Task: estimate the rVV10 result for urea (CH<sub>4</sub>N<sub>2</sub>O) (at 2 GPa) (remark: without LO-TO splitting).
Answer: ω<sub>max</sub>(Γ) 3468 cm^-1
Measurements on CH4N2O (P-421m) find a highest zone-centre phonon of 3453 cm⁻¹ (film, FTIR transmission).

Q: What does DFT-r2SCAN give for Pb<sub>2</sub>Cd<sub>3</sub>SeTe<sub>4</sub> (I4mm) (at 4.5 GPa)?
A: The relative volume variation is -7.655 %.

Q: What does SevenNet-0 (machine-learned potential) give for MgAg<sub>2</sub>TeSe<sub>4</sub> (Imma)?
A: The heat of formation is -0.31 eV per atom.

Task: estimate the DFT-r2SCAN result for In3PAsSb (Pm) (-1% biaxial strain in the (001) plane).
Answer: lattice parameter along the a axis 7.519 angstrom, unit-cell parameter b 4.328 angstrom, unit-cell edge length c 10.78 angstrom, ρ 5.415 g/cm³, average distance from each atom to its closest neighbor 2.618 angstrom and shortest center-to-vertex distance in the As coordination polyhedron 2.593 angstrom

Task: estimate the vdW-DF3-opt1 result for LaRhH<sub>6</sub> (R-3m) (remark: doubtful).
Answer: average electron effective mass 0.54 m_e

Task: estimate the PET-OMat-S (machine-learned potential) result for Sr2NiO3Cl (P4/nmm).
Answer: elastic stiffness c44 41.71 GPa, Poisson's ratio (Voigt–Reuss–Hill average) 0.227, v<sub>L</sub> (polycrystal) 4.803 km/s, S-wave velocity of the polycrystalline material 2.856 km/s and elastic-constant Debye temperature T<sub>D</sub> 373.7 K

Q: What does DFT-r2SCAN give for KAlHf2O6 (Amm2)?
A: The directional harmonic mean hole mass ⟨1/m<sub>h</sub>*⟩⁻¹ is 1.893 m_e.

Task: estimate the DFT (LDA) result for NaTaF6 (Fm-3m) (+1% biaxial strain in the (111) plane).
Answer: theoretical band gap E<sub>g</sub> 6.44 eV

Task: estimate the DFT-PBEsol result for SrCoIn (Pnma) (on the lattice of SrIrIn).
Answer: bulk modulus 46 GPa

Task: estimate the DFT-PBEsol result for MnAl (manganese aluminum) (P4/mmm) (-0.75% uniaxial strain along [001]).
Answer: ⟨ε<sub>⊥</sub>⟩ 0.263 %

Q: What does DFT-HSE06 give for Al<sub>2</sub>W<sub>2</sub>O<sub>7</sub> (C2/m) (remark: doubtful: the cell's symmetry or starting geometry may have kept it from a lower structure)?
A: The V/N is 10.9 Å³ per atom.

Q: What does DFT-PBEsol give for La2Au6Si (P-3m1)?
A: The heat of formation is -0.61 eV per atom.

Task: estimate the GLLB-SC result for Mg2AlSbN4 (Pmn21) (+1.5% uniaxial strain along [001]).
Answer: theoretical band gap E<sub>g</sub> 3.57 eV

Q: What does PET-OMat-S (machine-learned potential) give for YCoIn<sub>5</sub> (P4/mmm) (+1.6% uniaxial strain along [001])?
A: The strain energy E<sub>s</sub> is 1.513 meV per atom and the tension-positive uniaxial stress is 1.393 GPa.

Q: What does PET-MAD-S 1.6 (machine-learned potential) give for In<sub>5</sub>N<sub>4</sub>P (R3m)?
A: The V/N is 17.3 Å³ per atom.

Task: estimate the MS2 result for InAl<sub>3</sub>P<sub>3</sub>Sb (Pmm2).
Answer: theoretical lowest direct bandgap 1.259 eV